Simulation summary

Formula & Symmetry & Method & Remark & Result & measured \\
\hline
NiRuRh$_{6}$ & P4/mmm, No. 123 & r2SCAN & - & relative change in magnetic moment per unit volumetric strain, (dM/M)/(dV/V) 3.78; incompressibility K 273 GPa & - \\
ScCrO$_{2}$Cl$_{2}$ & Pmm2, No. 25 & r2SCAN+U+rVV10 shifted to the HSE06 gap & - & refractive index along the a axis at 589 nm 2.05; real part of the refractive index for E ∥ b at 589 nm 1.96; refractive index n in the crystallographic c direction at λ = 589 nm 1.95 & - \\
Heusler YPd2Pb & Fm-3m & r2SCAN & metallic, and in good metals electrons carry most of the heat & ratio of bulk modulus to shear modulus 4.46; speed of longitudinal sound waves 3.61 km/s; S-wave velocity V$_{S}$ 1.50 km/s; average sound speed v$_{avg}$ 1.70 km/s; Debye temperature 186 K; κ$_{min}$ 0.50 W/(m K) & Debye temperature = 173 K (calorimetric, low-temperature Cp/T analysis) \\
Sr2RhIrGa4 & Amm2 & r2SCAN & - & CIELAB lightness L* 80; CIELAB a* 1; color parameter b* 17; metric chroma C*$_{ab}$ 17 & - \\
Y4Mg5 & I4/mmm & r2SCAN & - & local magnetic moment on Y 0.06 Bohr magnetons & - \\
LaMnSb$_{2}$ & P4/nmm, No. 129 & r2SCAN+rVV10 & - & EFG V$_{zz}$ (La) -2.86 ×10²¹ V/m²; η of the EFG at La 0.00; magnitude of e²qQ/h at the La site 14.2 MHz; max. NQR freq. (La) 3.05 MHz; EFG V$_{zz}$ (Mn) -1.18 ×10²¹ V/m²; η of the EFG at Mn 0.00 & - \\
NaC10NF14 & P-1 & r2SCAN+rVV10 & - & single-crystal elastic constant C24 -2.5 GPa; single-crystal elastic constant C25 0.0 GPa; single-crystal elastic constant C26 -2.5 GPa; single-crystal elastic constant C34 0.2 GPa; single-crystal elastic constant C35 -3.5 GPa; single-crystal elastic constant C36 -3.7 GPa & - \\
Tl$_{3}$NpSb$_{2}$Te$_{6}$ & C2/m, No. 12 & r2SCAN+rVV10 & - & EFG V$_{zz}$ (Sb) -3.43 ×10²¹ V/m²; η of the EFG at Sb 0.22; magnitude of e²qQ/h at the Sb site 45.1 MHz; max. NQR freq. (Sb) 13.4 MHz & - \\
La$_{3}$RhGa$_{2}$ & Pnma, No. 62 & r2SCAN & - & partial DOS of La 5d states at E$_{F}$ per eV and La atom 0.71; partial DOS of La 4f states at E$_{F}$ per eV and La atom 0.084; partial DOS of Rh 4d states at E$_{F}$ per eV and Rh atom 0.37; partial DOS of Ga 4s states at E$_{F}$ per eV and Ga atom 0.017; partial DOS of Ga 4p states at E$_{F}$ per eV and Ga atom 0.83 & - \\
BaAu11Sn & C2/m & r2SCAN & - & worst-axis ρ$_{0λ}$ 26.0 ×10⁻¹⁶ Ω m² & - \\
Zr$_{2}$RhGe$_{2}$ & P4/mbm, No. 127 & r2SCAN & - & V/N 17.5 A^3/atom & - \\
Ba$_{2}$Ca$_{2}$BiSbO & I4mm, No. 107 & r2SCAN+rVV10 shifted to the HSE06 gap & - & calculated blueshift of the absorption onset from the bandgap 0.02 eV; E$_{onset}$ (direct absorption, α = 10/μm) 2.45 eV; coefficient of direct absorption for 589 nm light 7.4 per μm; photovoltaic efficiency limit of a 0.5 μm film from direct optical transitions 28.0 % & - \\
CsAuI$_{2}$ & C2/m, No. 12 & HSE06 & - & calculated direct band gap 4.15 eV; calculated E$_{g}$ (with SOC) 3.66 eV; calculated lowest direct bandgap including spin-orbit interaction 3.95 eV & - \\
YBiRuO$_{6}$ & P$\bar{3}$1c, No. 163 & r2SCAN & - & magnitude of e²qQ/h at the O site 5.13 MHz; max. NQR freq. (O) 1.46 MHz & - \\
NiP$_{2}$O$_{7}$ & P2$_{1}$, No. 4 & r2SCAN+U & - & formation energy per atom -1.80 eV atom⁻¹ & - \\
CaMg$_{2}$MoN$_{4}$ & Pmn2$_{1}$, No. 31 & r2SCAN + SOC & - & valence-band spin-splitting energy 0.00 meV; SOC-induced conduction-band spin splitting 0.00 meV & - \\